First-principles data

compound, symmetry, case, functional, remark, result, experimental value
In₄Se₃S, P3m1, "Si replacing In (Si(In)) (site 3 of 4), 1/16 substitution", PBEsol+D3(BJ), doubtful: it includes the strain energy of another functional's geometry, substitution energy 1.24 eV, -
Ba₂ZrTiO₆, Fm3̄m, -, HSE06 hybrid DFT, -, calculated band gap 3.85 eV, "Ba2ZrTiO6 (alloy, Pm-3m): band gap 3.3 eV (diffuse reflectance)"
Sr2PbO4, Pbam, -, DFT (PBEsol), -, calculated widest gap near the Fermi level 1.510 eV; calculated gap between filled and empty levels 1.510 eV, "optical gap 1.75 eV (roughly, at room temperature, by diffuse reflectance, on a powder)"
InAlO3, R32, "S substituting for O (next to 2 Al and 2 In), 1 in 24", DFT (PBEsol), -, calculated widest gap near the Fermi level 1.976 eV; calculated gap between filled and empty levels 1.976 eV, -
Ta₂NbWO₈, P1̄, -, DFT (PBE), -, formation energy -2.43 eV per atom, -
ScInGa₂Al₄O₁₂, P1, -, DFT (PBEsol), -, density 4.649 g/cm³; mean distance to the nearest neighbour 1.845 Å; lattice constant a 6.102 Å; lattice constant b 6.329 Å; lattice constant c 6.614 Å; mean distance from In to its 6 nearest neighbours 2.145 Å, -
magnesium bromide (MgBr₂), -, 2D form, WC, -, calculated band gap 3.54 eV, -
InAlPAs, Pmm2, -, DFT-LDA, -, bulk modulus 73 GPa, -